Calculated properties

Crystal; Symmetry; System; Method; Remark; Highest-frequency Γ mode without LO–TO splitting [cm⁻¹]; lab value
rock-salt NbC; -; -; DFT (PBEsol); without LO-TO splitting; 545; zone-centre TO phonon 17 THz (zone-centre optical mode, TO and LO not distinguished)
Ni2SbBr; P-4m2, No. 115; -; PET-OMat-S (machine-learned potential); without LO-TO splitting; 256; -
InGa3Te4; P3m1, No. 156; -; PET-MAD-S 1.6+D3(BJ) (machine-learned potential); without LO-TO splitting; 290; -
α-NiS; -; -; MACE-MPA-0 (machine-learned potential); without LO-TO splitting; 264; NiS (R3m): highest zone-centre phonon 370 cm⁻¹ (Raman)
SnSi2Ge3; P3m1, No. 156; +1% uniaxial deformation along [0001], cell otherwise fixed; DFT-LDA; without LO-TO splitting; 388; -
TiTaN2; R-3m, No. 166; -; MACE-MPA-0 (machine-learned potential); without LO-TO splitting; 499; -
CdSnPAs; R3m, No. 160; -; DFT (PBEsol); "doubtful: differences from other cells or methods may come from unequal k-meshes, smearings or other settings; without LO-TO splitting"; 315; -
BaAgBi; P6_3/mmc, No. 194; at a pressure of 1 GPa; DFT (r2SCAN); without LO-TO splitting; 127; -